Simulation summary

BLYP run on stannite Cu₂CdSnSe₄ (I4̄2m, #121) finished: lattice constant a = 6.044 Å, lattice constant c = 11.885 Å; vs experiment: a = 5.826 Å (tetragonal)
LAK run on rocksalt YbTe finished: TO phonon at Γ = 107 cm⁻¹; vs experiment: zone-centre TO phonon 98 cm⁻¹ (IR)
LAK run on Cs₃Bi₂Br₉ perovskite finished: formation energy = -1.4 eV per atom
r2SCANh, Reuss's bound, as under hydrostatic pressure run on dwornikite (NiSO₄·H₂O) finished: bulk modulus = 64 GPa; vs experiment: bulk modulus 60 GPa (monoclinic kieserite type (alpha), high-pressure crystallography)
r2SCAN+rVV10, Reuss's bound, as under hydrostatic pressure run on NiCr2O4 (Fd-3m) finished: bulk modulus = 182 GPa; vs experiment: NiCr2O4 (I41/amd): bulk modulus 183 GPa (powder, 300 K, synchrotron XRD in helium-loaded diamond-anvil cell)
HSEsol, Reuss's bound, as under hydrostatic pressure run on Ca(OH)2 (P-3m1) finished: bulk modulus = 33 GPa; vs experiment: bulk modulus 32.4 GPa (trigonal portlandite (brucite group), single crystal, Brillouin spectroscopy)
PBE0 run on chalcopyrite CdSiAs₂ (I4̄2d, #122) (remark: of the electrons alone, at long wavelengths) finished: refractive index = 3.21, birefringence = 0.0191
HSEsol run on Rh₂VSn (I4/mmm, #139) finished: volume = 15 Å³ per atom; vs experiment: volume 15.04 Å³/atom (diffraction)
DFT-PBE run on spinel CuV₂S₄ finished: formation energy = -0.8 eV per atom
DFT (LDA) run on C15 CsBi₂ finished: formation energy = -0.4 eV per atom
revPBE+D3 run on α-Li₃N finished: formation energy = -0.5 eV per atom; vs experiment: formation enthalpy -165 kJ/mol, or -0.428 eV/atom (298 K)
HSE06+D3 run on HgSO₄ (Pmn2₁, #31) finished: formation energy = -1.1 eV per atom; vs experiment: formation enthalpy -1.222 eV/atom (powder, standard thermochemical table)